DFT results

crystal  symmetry  system  method  remark  result  observed
HfTa2Pt2S10  C2/m  -1.5% biaxial strain in the (100) plane  rVV10  -  average volume per atom 20.4 Å³/atom  -
Si₃C  C2/m, monoclinic  -0.75% biaxial strain parallel to (001)  LDA  -  calculated electronic band gap 0.00 eV  -
SrOBr  C2/m, monoclinic  under 3 GPa pressure  r2SCAN+D3(BJ)  -  average volume per atom 20.8 Å³/atom  -
MgZnSn  P6₃mc, hexagonal  -  PBEsol  without LO-TO splitting  maximum zone-center phonon frequency (no LO-TO splitting) 193 cm-1  -
Ru₇Pt  Fmm2, orthorhombic  -  PBEsol  -  N(E) within ~0.2 eV of EF 0.853 states/eV per atom; Voigt–Reuss–Hill shear modulus 190.6 GPa; polycrystalline Young's modulus (Hill) 482.2 GPa; ν_VRH 0.265; polycrystalline P-wave velocity 6.556 km s⁻¹; vt (polycrystal) 3.707 km s⁻¹  -
NaHClBr  Cm  -  r2SCAN  -  enthalpy of formation -1.21 eV atom⁻¹  -
Pt₅Ag  P4/mmm, tetragonal  -  EAM (force field)  -  average volume per atom 15.2 Å³/atom  -
CrCo₂In Heusler alloy  -  -  r2SCAN  -  theoretical density 9.026 g cm⁻³; nearest-neighbor distance averaged over all atoms 2.572 angstrom; lattice parameter a 5.939 angstrom; mean bond length between the Cr site and its 8 nearest neighbours 2.572 angstrom  a = 6.06 Å (powder diffraction)
Sr₂RhAl  R3m, rhombohedral  -  HISS+SOC  -  N(E) within ~0.2 eV of EF 0.490 states/eV per atom; mean carrier speed at the Fermi energy 5.220 10⁵ m/s  -
LaSe₂Cl₂  C2/m, monoclinic  -  rVV10  -  max. Γ phonon freq. (computed cell) 309.2 cm-1  -
NaCl-type caesium fluoride  -  uniaxially strained by +0.8% along [001]  PET-OMAD-S (machine-learned potential)  -  average volume per atom 26.4 Å³/atom  unstrained CsF (Fm-3m): volume = 27.11 Å³/atom (diffraction)
TiNiZnIn  F4̄3m, cubic  -  PBEsol  -  elastic Debye temperature θD 303.6 K  -
Ca₂PtAu  Amm2, orthorhombic  -  HSE06  -  average volume per atom 24.4 Å³/atom  -
fluorite-type nickel disilicide  -  uniaxially strained by +1% along [110]  PBEsol+DMFT  -  largest long-lived d-shell local moment in the paramagnetic state 0.040 Bohr magnetons; max. d-shell μ_inst 0.974 Bohr magnetons; quasiparticle mass enhancement 1.062  -
W₂IrNiCu₂Al₂  P4̄m2, tetragonal  -  HSE06  -  calculated electronic band gap 0.00 eV  -
Pt₅Cu  Amm2, orthorhombic  -  HSE06  -  N(E) within ~0.4 eV of EF 1.071 states/eV per atom  -
BaIn₂H₂  P3̄m1, trigonal  -  HSEsol  -  N(E) within ~0.2 eV of EF 0.031 states/eV per atom; Voigt–Reuss–Hill shear modulus 34.55 GPa; polycrystalline Young's modulus (Hill) 80.28 GPa; elastic stiffness coefficient c11 112.3 GPa; elastic stiffness coefficient c12 26.50 GPa; elastic stiffness coefficient c13 16.50 GPa  -
Ti₄PtPd  P4/mmm, tetragonal  -  HSE06  -  lowest zone-centre optic mode frequency (negative when imaginary) 92.97 cm-1  -
MoCo₅  P6̄2m, hexagonal  -  EAM (force field)  -  elastic stiffness coefficient c44 46.16 GPa; ν_VRH 0.404; polycrystalline P-wave velocity 4.874 km s⁻¹; vt (polycrystal) 1.953 km s⁻¹; elastic Debye temperature θD 288.8 K  -
Hf₂Zr₂O  P4/mmm, tetragonal  -  PBEsol  -  bulk modulus K 142 GPa  -
Zn₄SeS₂Te  Cm, monoclinic  uniaxially strained by +3.6% along [100]  PBEsol  -  average volume per atom 22.4 Å³/atom  -
Cs₂RbAsF₆  Fm3̄m, cubic  -  HSE06  -  calculated electronic band gap 5.75 eV  -
Ga₂AsSb  R3̄m, rhombohedral  -  PET-OMAD-S (machine-learned potential)  -  enthalpy of formation -0.01 eV atom⁻¹  -
Ta₃As  Pm3̄n, cubic  lattice fixed to that of V₃As  WC  doubtful  N(E) within ~0.2 eV of EF 0.365 states/eV per atom  -